[DFT-r2SCAN] Mn8Ti3Zr (space group P3m1, no. 156): site magnetic moment (max.) = 3.10 μB, μ_0M = 0.00 T, spin polarization ratio at the Fermi energy (absolute value) = 0.00 %
[DFT-r2SCAN] GaMg2LaO5 (space group P-1, no. 2): E_form = -2.89 eV/atom
[the RPA on the volume (on PBEsol's orbitals)] BeNa2O2 (space group Ibam, no. 72): V_RPA = 10.19 A^3/atom; vs measured: BeNa2O2 (P21): volume = 11.89 Å³/atom (diffraction)
[DFT-PBEsol] Co2Be (space group I4/mcm): mass density = 7.66 g cm⁻³, energy above the lowest-energy combination of other phases = 81 meV per atom, D(E_F) = 1.00 per eV per atom
[DFT-r2SCAN] Pa2GeS (space group P63/mmc, no. 194): modulus of elasticity in shear = 34 GPa, tensile modulus = 94 GPa
[r²SCAN+U] Mo4TcO14 (space group P3m1): E_form = -1.83 eV/atom
[DFT-r2SCAN] ZnBaSbTe4 (space group I4/mcm, no. 140): volume per atom = 38.3 A^3/atom
[DFT-r2SCAN] NiFe (space group R-3m, no. 166): site magnetic moment (max.) = 2.91 μB, μ_0M = 1.83 T, spin polarization ratio at the Fermi energy (absolute value) = 71 %, energy by which FM order is favored over the best competing order = 83 meV per magnetic atom; vs measured: Fe0.5Ni0.5 (alloy, Fm-3m): ordered moment = 2.54 μB (single crystal, for Fe, 300 K, disordered, neutron scattering); NiFe (fcc, Fm-3m): saturation magnetisation = 1.6 T
[DFT-r2SCAN] Sn4Fe8NbTi3 (space group Pm-3m, no. 221): E_form = -0.10 eV/atom
[AMSET (on r²SCAN's bands)] AlGaZnAs2Se (space group Pmn21, no. 31): electron mobility (μ_e) of the cell's absorber = 1326.3 cm² V⁻¹ s⁻¹, hole mobility (μ_h) of the cell's absorber = 204.7 cm² V⁻¹ s⁻¹
[DFT-r2SCAN] CoCuSe2(100) surface (space group P-42m, no. 111): γ_surf = 0.49 J m⁻²
[r²SCAN+rVV10] FeP3N6 (space group P1, no. 1): mass density = 3.35 g cm⁻³, energy above the lowest-energy combination of other phases = 22 meV per atom, atomisation energy per atom = 4.82 eV/atom
[r²SCAN+U+rVV10] VSn2O5 (space group P-1, no. 2): site magnetic moment (max.) = 1.50 μB, μ_0M = 0.00 T, energy by which FM order is favored over the best competing order = -4 meV per magnetic atom
[r²SCAN+rVV10] In4As2S3 (space group P3m1): E_form = -0.49 eV/atom
[DFT-r2SCAN] MnHfLiH6(110) surface (space group F-43m, no. 216), no spin: ionization energy = 4.29 eV
[r²SCAN+U] Mo2NF3 (space group Amm2): incompressibility = 132 GPa